GGA-PBE gives WGeSi (Cmcm) (remark: doubtful) a density of electronic states g(E) within roughly 0.2 eV on either side of the Fermi level of 0.177 states/eV per atom. vdW-DF predicts that Hf2ZrS5Te (P3m1) (+0.8% (0001) biaxial strain) has a density of electronic states g(E) within roughly 0.2 eV on either side of the Fermi level of 0.146 states/eV per atom. MS2 gives zinc blende gallium bismuthide (+1.6% [001] uniaxial strain, lateral dimensions fixed) (remark: doubtful: the k-mesh, or the interpolation on it, may be too coarse) a density of electronic states g(E) within roughly 0.2 eV on either side of the Fermi level of 0.106 states/eV per atom. GGA-PBEsol predicts that AuCu3-type YIn3 (Pm-3m) has a density of electronic states g(E) within roughly 0.2 eV on either side of the Fermi level of 0.477 states/eV per atom, a Hill shear modulus of 31.14 GPa, an E_VRH of 80.43 GPa, an elastic constant C11 of 102.7 GPa, an elastic constant C12 of 45.07 GPa and an elastic constant C44 of 32.81 GPa. r²SCAN predicts that AuMn2TiO4 (Pmmm) has a density of electronic states g(E) within roughly 0.2 eV on either side of the Fermi level of 0.206 states/eV per atom, a spin polarization around the Fermi energy of -71.63 % and a largest local magnetic moment (spin contribution) of 4.412 μB. GGA-PBE predicts that AgCu2Al3 (P4/mmm) has a density of electronic states g(E) within roughly 0.2 eV on either side of the Fermi level of 0.321 states/eV per atom. PW91 predicts that layered lithium nickel oxide (R-3m) has a density of electronic states g(E) within roughly 0.2 eV on either side of the Fermi level of 0.609 states/eV per atom, an average Fermi velocity of 1.580 10⁵ m/s, a spin polarization around the Fermi energy of 100 % and a largest local magnetic moment (spin contribution) of 0.797 μB. GGA-PBE gives HfZr2VN4 (Pmm2) (+2.4% uniaxial strain along [010]) a density of electronic states g(E) within roughly 0.2 eV on either side of the Fermi level of 0.426 states/eV per atom, a spin polarization around the Fermi energy of 14.93 %, a largest local magnetic moment (spin contribution) of 1.458 μB, an E_strained − E_unstrained of 9.269 meV per atom and a uniaxial stress σ (positive in tension) of 10.71 GPa. GGA-PBE gives AgCu2Sn (Pm) a density of electronic states g(E) within roughly 0.2 eV on either side of the Fermi level of 0.261 states/eV per atom. Experimentally, Ba2CoWO6 (Fm-3m) has an ordered moment of 2 μB (for Co, at 2 K, by neutron diffraction, on a powder). DFT-LDA predicts that Ba2CoWO6 (Fm-3m) has a density of electronic states g(E) within roughly 0.2 eV on either side of the Fermi level of 0.459 states/eV per atom, a spin polarization around the Fermi energy of -99.73 % and a largest local magnetic moment (spin contribution) of 2.527 μB. DFT-LDA predicts that Sn7Ge (P-43m) (-1.5% (110) biaxial strain) has a density of electronic states g(E) within roughly 0.2 eV on either side of the Fermi level of 0.042 states/eV per atom, an E_strained − E_unstrained of 4.440 meV per atom and a mean in-plane stress σ∥ (positive = tensile) of -1.549 GPa. GGA-PBEsol gives a free-standing 2D crystal of chromium ditelluride (CrTe2) (uniaxial ΔL/L0 = +2% along the in-plane direction orthogonal to a shortest lattice vector) a density of electronic states g(E) within roughly 0.2 eV on either side of the Fermi level of 0.637 states/eV per atom, a spin polarization around the Fermi energy of 70.87 %, a largest local magnetic moment (spin contribution) of 2.616 μB and an in-plane uniaxial stress (+ tensile, − compressive) of 0.656 N/m. DFT-LDA gives Sb2SC (P6_3/mmc) a density of electronic states g(E) within roughly 0.2 eV on either side of the Fermi level of 0.246 states/eV per atom. MS2 gives V2OTeI2 (P4mm) a density of electronic states g(E) within roughly 0.2 eV on either side of the Fermi level of 0.892 states/eV per atom. SCAN predicts that HfTiB2 (P2_1/m) ((001) biaxial strain, ε∥ = +1%, ε⊥ = 0) has a density of electronic states g(E) within roughly 0.2 eV on either side of the Fermi level of 0.479 states/eV per atom. GGA-PBE predicts that Sn3Se4Te2 (P-3m1) (remark: doubtful) has a density of electronic states g(E) within roughly 0.2 eV on either side of the Fermi level of 0.305 states/eV per atom. GGA-PBEsol gives rutile-type ruthenium(IV) oxide (-1.2% (001) biaxial strain) a density of electronic states g(E) within roughly 0.2 eV on either side of the Fermi level of 0.535 states/eV per atom, an E_strained − E_unstrained of 4.166 meV per atom and a mean in-plane stress σ∥ (positive = tensile) of -5.295 GPa. GGA-PBEsol gives Ni6TlAlN2 (P4/mmm) (+0.75% (001) biaxial strain) a density of electronic states g(E) within roughly 0.2 eV on either side of the Fermi level of 0.556 states/eV per atom, an E_strained − E_unstrained of 1.173 meV per atom and a mean in-plane stress σ∥ (positive = tensile) of 2.303 GPa. GGA-PBE gives Zr3VN (Cmcm) a density of electronic states g(E) within roughly 0.2 eV on either side of the Fermi level of 0.845 states/eV per atom, a spin polarization around the Fermi energy of 5.97 % and a largest local magnetic moment (spin contribution) of 1.736 μB. PBE+U gives vanadium dioxide(R) (at a pressure of 3 GPa) a density of electronic states g(E) within roughly 0.2 eV on either side of the Fermi level of 0.556 states/eV per atom, a spin polarization around the Fermi energy of 100 % and a largest local magnetic moment (spin contribution) of 1.123 μB. GGA-PBEsol predicts that SnSiSe4 (Cmmm) (on the lattice of SnGeSe4) has a density of electronic states g(E) within roughly 0.2 eV on either side of the Fermi level of 0.389 states/eV per atom. r²SCAN gives TaCuS2 (P6_3mc) (+1.5% (0001) biaxial strain) a density of electronic states g(E) within roughly 0.2 eV on either side of the Fermi level of 0.028 states/eV per atom. GGA-PBEsol gives TaWCo6 (P4/mmm) (uniaxial [110] strain of -1.2%) a density of electronic states g(E) within roughly 0.2 eV on either side of the Fermi level of 0.970 states/eV per atom and a largest local magnetic moment (spin contribution) of 0.000 μB. SCAN predicts that potassium hexachlorotantalate(IV) (K2TaCl6) (Fm-3m) has a density of electronic states g(E) within roughly 0.2 eV on either side of the Fermi level of 0.715 states/eV per atom.